At the DFT-LDA level, TiSiC2 (P3m1) (+1% biaxial strain in the (0001) plane) (remark: doubtful) shows a m$_h$* (harmonic average over directions) of 4.555 m_0. According to BLYP+D3, Cd$_2$ZnTe$_3$ (Cm, no. 8) (uniaxial strain ε = +0.5% along [001]) has a m$_h$* (harmonic average over directions) of 0.139 m_0, an energy relative to the unstrained structure of 0.096 meV per atom and an applied uniaxial stress (σ > 0 for tension) of 0.182 GPa. At the DFT (PBE) level, HfZrTi2O8 (C2/m) (+0.5% biaxial strain in the (100) plane) shows a m$_h$* (harmonic average over directions) of 1.935 m_0. According to DFT (PBEsol), MgCdSn2O6 (Pmn21) (+1.5% biaxial strain in the (001) plane, other dimensions held) (remark: doubtful) has a m$_h$* (harmonic average over directions) of 1.723 m_0. According to DFT (r2SCAN), CaCo$_2$Se$_4$ (Fd-3m, no. 227) (remark: doubtful) has a m$_h$* (harmonic average over directions) of 3.882 m_0. According to DFT (PBE), KInS$_2$ (R-3m, no. 166) has a m$_h$* (harmonic average over directions) of 0.723 m_0. According to LAK, cubic barium zirconate (Pm-3m, no. 221) (remark: doubtful) has a m$_h$* (harmonic average over directions) of 1.317 m_0. According to PBEsol+D3, ordered Ge$_{1.5}$Si$_{1.5}$N$_4$ (R3, no. 146) (remark: doubtful) has a m$_h$* (harmonic average over directions) of 1.465 m_0. According to revPBE, ordered In$_{0.5}$Ga$_{0.5}$N (P3m1, no. 156) has a m$_h$* (harmonic average over directions) of 0.183 m_0. According to PBE+D3(BJ), ordered SnSe$_{0.75}$S$_{1.25}$ (Cm, no. 8) (+0.75% (001) biaxial strain) has a m$_h$* (harmonic average over directions) of 0.696 m_0, an energy relative to the unstrained structure of 1.039 meV per atom and an average of the two in-plane principal stresses (tension taken as positive) of 0.953 GPa. According to DFT (PBE), CsCu$_2$Br$_3$ (Cmcm, no. 63) has a m$_h$* (harmonic average over directions) of 2.736 m_0. According to revPBE, AgLi3H8N4 (I-4) (+3% biaxial strain in the (001) plane) (remark: doubtful) has a m$_h$* (harmonic average over directions) of 2.640 m_0. At the DFT (PBE) level, MgSn$_2$O$_5$ (Cmcm, no. 63) (uniaxial strain ε = -1% along [010]) (remark: doubtful) shows a m$_h$* (harmonic average over directions) of 1.886 m_0. According to DFT (PBE), GeTi$_2$O$_6$ (C2, no. 5) (remark: doubtful) has a m$_h$* (harmonic average over directions) of 2.745 m_0. At the DFT (PBE) level, ordered ScGa$_{0.5}$Al$_{0.5}$O$_3$ (Cm, no. 8) (remark: doubtful) shows a m$_h$* (harmonic average over directions) of 2.064 m_0. According to revPBE+D3(BJ), ordered CdSe$_{0.8}$Te$_{0.2}$ (I-4m2, no. 119) has a m$_h$* (harmonic average over directions) of 0.174 m_0, a shear modulus (VRH average) of 11.83 GPa, a Young's modulus (Voigt–Reuss–Hill average) of 32.80 GPa, a C$_{11}$ of 69.76 GPa and a C$_{12}$ of 32.56 GPa. At the PBE+rVV10L level, KMgScN$_2$ (P-4m2, no. 115) shows a m$_h$* (harmonic average over directions) of 1.632 m_0, a shear modulus (VRH average) of 21.97 GPa, a Young's modulus (Voigt–Reuss–Hill average) of 57.19 GPa, a C$_{11}$ of 124.6 GPa and a C$_{12}$ of 57.11 GPa. According to DFT (PBEsol), cubic cesium lead bromide (Pm-3m, no. 221) (sheared by +0.75% between the [001] and [110] axes) has a m$_h$* (harmonic average over directions) of 0.137 m_0, an energy relative to the unstrained structure of 0.028 meV per atom and a shear stress of 0.030 GPa. Experimentally, unstrained CsPbBr3 (Pnma) has a hole mass of 0.26 m_e (angle-resolved photoelectron spectroscopy). According to DFT (PBE), ScGa$_2$BP$_4$ (Pm, no. 6) (at 4 GPa) has a m$_h$* (harmonic average over directions) of 0.640 m_0. According to GLLB-SC, Ba2BiTaO6 (Pmm2) (+3% uniaxial strain along [001], other dimensions held) (remark: doubtful) has a m$_h$* (harmonic average over directions) of 1.268 m_0. According to DFT (PBEsol), PbBPF$_{10}$ (P-62m, no. 189) (remark: doubtful) has a m$_h$* (harmonic average over directions) of 4.907 m_0. At the DFT (PBEsol) level, Sn4S7Se (R3m) (+1.2% biaxial strain in the (0001) plane) (remark: doubtful) shows a m$_h$* (harmonic average over directions) of 0.790 m_0. According to DFT-LDA, a sheet of Sc$_2$Se$_2$Te (+2.4% in-plane biaxial strain) has a m$_h$* (harmonic average over directions) of 0.182 m_0. According to DFT (PBE), MgO (magnesium oxide) (Fm-3m, no. 225) (uniaxial strain ε = -0.75% along [110]) has a m$_h$* (harmonic average over directions) of 0.851 m_0, an energy relative to the unstrained structure of 0.570 meV per atom and an applied uniaxial stress (σ > 0 for tension) of -2.273 GPa.